First-principles data

Crystal, Space group, Theory, Volume [Å³/atom], experimental value
Ir2MgSe4, "Fd-3m, no. 227", DFT (r2SCAN), 22, -
La2N3Th, "I4/mmm, no. 139", DFT-PBE, 18, -
NbS2, R3m, DFT-PBE, 22, -
NiS2, "Pnnm, no. 58", DFT (r2SCAN), 16, "NiS2 (Pa-3): volume 15.24 Å³/atom (135 K, diffraction)"
AlCa3P3, "Cmce, no. 64", DFT (r2SCAN), 23, -
ordered Mg0.5Zn0.5F2, "Cmmm, no. 65", DFT (r2SCAN), 11, -
BaNa4O3, "R-3, no. 148", DFT (r2SCAN), 16, -
Heusler Pt2ScSn, -, DFT (r2SCAN), 18, volume 17.28 Å³/atom (diffraction)
ordered Hg0.5Zn0.5O, "P42/mmc, no. 131", r2SCAN+rVV10, 16, -
As2CuSm, "P4/nmm, no. 129", DFT (r2SCAN), 19, -
Ta2Sn2C, R-3m, DFT-PBE, 19, -
AsBa2Cu, "R-3m, no. 166", DFT (r2SCAN), 38, -
La2As, I4/mmm, DFT-PBE, 29, -
OsReSi3, "P-4c2, no. 116", DFT (r2SCAN), 14, -
Zn2Th5As2N6, R-3m, DFT (r2SCAN), 19, -
Ge2LaMg2, "P4/mmm, no. 123", DFT (r2SCAN), 22, -
LaCuPb, P63/mmc, DFT (r2SCAN), 26, -
Ba2PdTl, "Fm-3m, no. 225", DFT (r2SCAN), 34, -
LaSnZr, "I4/mmm, no. 139", r2SCAN+rVV10, 29, -
SnO2, C2/m, DFT (r2SCAN), 13, SnO2 (P42/mnm): volume 11.91 Å³/atom (diffraction)
F4LaTl, "P4/mmm, no. 123", DFT (r2SCAN), 18, -
Si2Sr, "P-3m1, no. 164", DFT-PBE, 24, Si2Sr (P4132): volume 23.26 Å³/atom (diffraction)
C6Yb, "P63/mmc, no. 194", r2SCAN+rVV10, 10, -
Cl2ILiO2, "Cmcm, no. 63", DFT (r2SCAN), 19, -